At the GGA-PBE level, orthorhombic zinc germanium dinitride shows a density ρ of 5.853 g/cm³, a mean nearest-neighbour (NN) spacing of 1.925 Å, a cell length a of 5.518 Å, a b-axis length of 6.499 Å, a c of 5.254 Å and a shortest interatomic distance involving Zn of 2.044 Å. In experiments on it, a = 5.45 Å (powder, neutron diffraction, on the paper's own axes).
According to GFN1-xTB (tight binding), delta′-Ti2N (I41/amd) (+3% biaxial strain in the (001) plane, other dimensions held) has a ΔE vs. the undeformed cell of 29.11 meV atom⁻¹ and an average in-plane stress (tensile positive) of 11.23 GPa.
According to r²SCAN, W3GeSi5 (Cm) has a d_min(W–first shell) of 2.592 Å and a d_max from W to its first coordination shell of 2.686 Å.
At the r²SCAN level, tetragonal Ti2Sr2As2OF2 (I4/mmm) shows a computed VBM–CBM gap of 0.00 eV.
At the non-SCC DFTB (tight binding) level, stishovite (silicon(IV) oxide) (P4_2/mnm) (+2.4% strain applied along the [110] axis) shows a V/N of 7.6 A^3/atom. In the lab, unstrained SiO2 (P42/mnm) shows a volume of 7.75 Å³/atom (diffraction).
At the GGA-PBEsol level, trigonal GaIn2P2As (P3m1) shows a V/N of 24.5 A^3/atom.
According to GGA-PBEsol, Sb2S2Te (I4/mmm) (at 4 GPa) has a cell length a of 4.383 Å, a c of 12.06 Å, a density ρ of 6.238 g/cm³, a mean nearest-neighbour (NN) spacing of 2.787 Å, a d_min(Sb–first shell) of 2.613 Å and a d_max from Sb to its first coordination shell of 2.613 Å.
At the GGA-PBE level, rhombohedral potassium metaniobate shows a structural energy difference relative to the P4mm form of -2.06 meV atom⁻¹.
At the r²SCAN level, alpha-caesium tin bromide shows a V/N of 39.9 A^3/atom.
According to revPBE, face-centered cubic metallic silver has an elastic constant C44 of 37.16 GPa, a Poisson's ratio (Hill) of 0.357, a longitudinal wave velocity of the polycrystalline aggregate of 3.383 km/s, a speed of sound (shear waves, polycrystal) of 1.593 km/s and a θD from the mean sound velocity of 202.1 K. Experiment gives Ag (Fm-3m) a C44 of 46.12 GPa (300 K, adiabatic), a Poisson's ratio of 0.37 (fcc, 298 K), a longitudinal speed of sound of 3.65 km/s (polycrystal, 295 K), a transverse speed of sound of 1640 m/s and a Debye temperature of 215 K (representative value).
According to GW (G0W0 from PBE), rocksalt lithium bromide (at 1 gigapascals) has a computed VBM–CBM gap of 7.31 eV. Experimentally, LiBr (rock salt, Fm-3m) at ambient pressure has a band gap of 7.6 eV (mostly low-temperature values).
At the vdW-DF level, a two-dimensional crystal of vanadium(IV) sulfide (at the lattice parameters of VSe2) shows an electron work function of 6.10 eV.
At the PBEsol+D3(BJ)+SOC level, trigonal ZnCdSe2 (P3m1) shows a computed VBM–CBM gap of 0.51 eV. As measured, ZnCdSe2 (alloy, F-43m) has a band gap of 2.1 eV (experimental value quoted from Adachi's 2009 compilation).
According to DFT-LDA, alpha-elemental iron has an elastic constant C12 of 199.5 GPa, an elastic constant C44 of 152.1 GPa, a largest local spin magnetic moment μ_spin of 2.029 Bohr magnetons, a Poisson's ratio (Hill) of 0.297, a longitudinal wave velocity of the polycrystalline aggregate of 6.844 km/s and a speed of sound (shear waves, polycrystal) of 3.677 km/s. Experiment gives Fe (Im-3m) a C12 of 141 GPa (α, bcc, single crystal, 298 K), a C44 of 118 GPa (single crystal, 300 K), an ordered moment of 2.2 μB (for Fe, polarized neutron diffraction), a Poisson's ratio of 0.29 (polycrystal, 295 K), a longitudinal speed of sound of 5900 m/s (typical value) and a transverse speed of sound of 3.22 km/s (soft iron).
At the SevenNet-l3i5 (machine-learned potential) level, Li2CdZnF6 (R3) (-1% biaxial strain in the (11-20) plane) shows a V/N of 11.6 A^3/atom.
According to r²SCAN, W2B (Pbcn) has a density of electronic states g(E) within roughly 0.4 eV on either side of the Fermi level of 0.390 states/eV per atom.